First-principles data

r²SCAN run on SiHfCN in Cm finished: volume = 11.0 A^3/atom
MACE-MPA-0 (machine-learned potential) run on orthorhombic NaCoF4 in No. 65, biaxially strained by -1% in the (001) plane finished: volume = 13.9 A^3/atom
GGA-PBEsol run on bcc Sr, biaxially strained by +1.6% in the (001) plane finished: volume = 51.6 A^3/atom; vs lab value: unstrained Sr (Fm-3m): volume 56.32 Å³/atom (diffraction)
DFT-LDA run on chalcopyrite MgSiN2, biaxially strained by -1.2% in the (001) plane finished: volume = 10.3 A^3/atom
PET-MAD-S 1.6 (machine-learned potential) run on CdSnP2 in R3m, -2.4% uniaxial strain along [1-100] finished: volume = 25.6 A^3/atom
PET-OMat-S+D3(BJ) (machine-learned potential) run on rhombohedral P2Se3 in No. 166 finished: volume = 20.5 A^3/atom
GGA-PBEsol run on tetragonal Zn4GeSiO8 in No. 82, uniaxially strained by +4.5% along [100] finished: volume = 11.8 A^3/atom
r²SCAN run on cubic MoC finished: volume = 10.4 A^3/atom
MACE-MPA-0 (machine-learned potential) run on tetragonal Pb2HfTiO6 in No. 99 finished: volume = 13.8 A^3/atom
PBE+D3 run on BiSb3Te6 in R3m, -2.4% uniaxial strain along [1-100] finished: volume = 33.2 A^3/atom
PET-MAD-S 1.6 (machine-learned potential) run on AlB2-type NbB2 in P6/mmm finished: volume = 9.3 A^3/atom
GGA-PBEsol run on NaLaMoO5 in P4/nmm finished: volume = 15.7 A^3/atom
CHGNet 0.3.0 (machine-learned potential) run on InGa2ScN4 in P3m1 finished: volume = 13.5 A^3/atom
rev-vdW-DF2 run on orthorhombic ordered Sn0.5Ge0.5Se in No. 31, biaxially strained by +2.4% in the (010) plane finished: volume = 26.3 A^3/atom
GGA-PBE run on rhombohedral ordered In0.5Al1.5O3 in No. 155, ordering with R3 symmetry, 38% of pairs unlike finished: volume = 9.8 A^3/atom
vdW-DF2 run on hexagonal WMoO2S2 in No. 187, at 6 GPa finished: volume = 14.6 A^3/atom
GFN1-xTB (tight binding) run on monoclinic Mo2CoS4 in No. 12 finished: volume = 16.0 A^3/atom; vs lab value: volume 15.82 Å³/atom (diffraction)
GGA-PBE run on cubic Fe in No. 225 (remark: doubtful) finished: volume = 10.2 A^3/atom; vs lab value: volume 11.58 Å³/atom (diffraction)
revPBE run on cubic ZrO2 in No. 225 finished: volume = 11.3 A^3/atom; vs lab value: volume 10.99 Å³/atom (diffraction)
PET-OMat-S (machine-learned potential) run on rhombohedral La2FeScO6 in No. 148 finished: volume = 12.8 A^3/atom
GGA-PBE run on CoMn in P-6m2 (remark: doubtful) finished: volume = 10.4 A^3/atom
GGA-PBE run on tetragonal ordered In0.5Sc0.5N in No. 122 finished: volume = 15.5 A^3/atom
RPBE run on TiVSi2 in Cmmm finished: volume = 14.1 A^3/atom
DFT-LDA run on tetragonal CdCl2 in No. 115 finished: volume = 25.6 A^3/atom; vs lab value: CdCl2 (R-3m): volume 24.94 Å³/atom (diffraction)
GGA-PBEsol run on B2 IrAl in Pm-3m finished: volume = 13.4 A^3/atom
GGA-PBEsol run on monoclinic Ta3Co8Al in No. 12, at 1.5 GPa finished: volume = 11.7 A^3/atom
PET-MAD-S 1.6 (machine-learned potential) run on cubic AgMgAuSn in No. 216 finished: volume = 19.2 A^3/atom
SevenNet-l3i5 (machine-learned potential) run on monoclinic CoPt3Ni2 in No. 12, biaxially strained by +0.75% in the (001) plane finished: volume = 13.7 A^3/atom
SevenNet-l3i5+D3(BJ) (machine-learned potential) run on Ba2SnTiO6 in P4/mmm, started as Pmmm finished: volume = 13.6 A^3/atom
GGA-PBE run on Sr4ScNbO8 in C2/m, +1% uniaxial strain along [010] finished: volume = 15.1 A^3/atom
DFT-LDA run on NaInF4 in R-3m finished: volume = 12.0 A^3/atom
GGA-PBE run on hexagonal NaNbS2 in No. 194, biaxially strained by -3.6% in the (10-10) plane finished: volume = 17.1 A^3/atom; vs lab value: unstrained NaNbS2 (P63/mmc): volume 17.81 Å³/atom (diffraction)